NaAgYInI6 [R3] / DD-r2SCANH / calculated band gap 3.95 eV
RbSc2Cl7 [Cmmm] / DD-PBE0 / calculated band gap 5.00 eV
CuZnBi [F-43m], lattice parameters set to CuSnBi values / TASK / density of states within about 0.2 eV of the Fermi level 0.339 states/eV per atom / mean Fermi velocity 9.880 10⁵ m/s
Au3Sn6BiSb2 [C2/m], uniaxial [001] strain of +1.5%, laterally clamped / PET-OMat-S (machine-learned potential) / energy relative to the unstrained cell 1.623 meV/atom / uniaxial stress, positive in tension 1.277 GPa
NiAu2Sn2 [P-6m2] / r2SCAN / density 11.96 g/cm³ / mean distance to the nearest neighbour 2.676 Å / lattice constant a 4.480 Å / lattice constant c 5.512 Å / mean distance from the Au site to its 11 nearest neighbours 2.901 Å
MoCu2 [I4/mmm] / HSEsol / volume 12.6 Å³ per atom
Sb6O8S [R-3] / PBEsol / mean electron effective mass 0.76 electron masses
ordered Ge0.5Si2.5N4 [F-43m], under an applied pressure of 6 GPa / WC / calculated smallest direct gap 3.574 eV
FrFeF6 [R-3] / r2SCAN / formation energy -2.39 eV per atom
In3NSb2 [P3m1] / PBEsol / density of states within about 0.4 eV of the Fermi level 0.193 states/eV per atom
KAgF6 [R-3m], at 1.5 GPa / HSE06 / calculated band gap 3.35 eV
AgCu [P63/mmc], lattice parameters set to SnCu values / PBEsol (remark: without LO-TO splitting) / highest zone-center phonon frequency 211 cm⁻¹
AlZr6Sn [P-6m2] / PET-OMAD-S (machine-learned potential) / lowest optical phonon at the zone centre (negative if imaginary) 85.64 cm⁻¹
Bi2O2Se (bismuth oxyselenide) [I4/mmm], ε_[100] = +0.5%, uniaxial / DD-RSH-CAM / calculated smallest direct gap 2.030 eV
ZrAgGa [P-6m2], lattice parameters set to ZrAgAl values / r2SCAN / mean distance to the nearest neighbour 2.750 Å / mean distance from the Ga site to its 3 nearest neighbours 2.601 Å
ordered Ba0.5Ca0.5O2 [C2/m] / PBEsol / mean electronic relative permittivity 3.704 / long-wavelength refractive index (mean over directions) 1.925
Ge4RuP4 [P1], biaxial ε∥ = +1.5%, (001) plane / PET-MAD-S 1.6 (machine-learned potential) / volume 18.7 Å³ per atom
BaAg2Sn2 [I4/mmm] / SevenNet-l3i5 (machine-learned potential) / volume 27.8 Å³ per atom [expt.: volume = 26.26 Å³/atom (diffraction)]
Mg2La2Li2Si3Ge [C2] / PET-MAD-S 1.6 (machine-learned potential) / formation energy -0.62 eV per atom
Al4AsS3 [I4/mmm], ε_[001] = +1.2%, uniaxial / HSE06 / calculated band gap 0.00 eV
ZrNi4Ag [F-43m], biaxial ε∥ = +1.2%, (001) plane / r2SCAN / resistivity times mean free path, ρλ (along c) 12.27 10⁻¹⁶ Ω m² / energy relative to the unstrained cell 3.458 meV/atom / mean in-plane stress, positive in tension 3.482 GPa
rock-salt BaO [Fm-3m], -2.4% biaxial strain in the (001) plane / PBEsol (remark: without LO-TO splitting) / highest zone-center phonon frequency 141 cm⁻¹ [expt.: unstrained BaO (Fm-3m): highest zone-centre phonon = 146 cm⁻¹ (infrared TO mode)]
MoSbF6 [R-3] / TM / volume 14.6 Å³ per atom
ScGe2 (scandium digermanide) [Cmcm], biaxial ε∥ = +1%, (001) plane / LDA (VWN) / density of states within about 0.2 eV of the Fermi level 0.436 states/eV per atom
TiCrN [P4/nmm] / HSE06 / volume 10.1 Å³ per atom
YCoH6 [R-3m] / BLYP / volume 7.8 Å³ per atom
ordered Mg0.5Zn0.5CuGa [P-3m1] / r2SCAN+SOC / volume 14.8 Å³ per atom
Ca2AuCuP2 [P-6m2], (10-10)-plane biaxial strain: +1%, cell clamped out of plane / r2SCAN (remark: without LO-TO splitting) / highest zone-center phonon frequency 276 cm⁻¹
Zn3Pt6CoNi2 [C2/m], lattice parameters set to Mg3Pt6CoNi2 values / HSE06 / net magnetic moment 0.48 μB per atom
MgCdZn3Se5 [R3m], on the lattice of MgCdZn3S5 / HSE06 / calculated band gap 2.61 eV
HfZrNbN3 [P63mc] / PET-OMat-S (machine-learned potential) / formation energy -1.53 eV per atom
Y2C3N6 [C2/m] / HSE06 / lattice constant a 14.30 Å / lattice constant b 3.792 Å / lattice constant c 5.202 Å / density 3.528 g/cm³ / mean distance to the nearest neighbour 1.420 Å / β of the conventional cell 96.05 °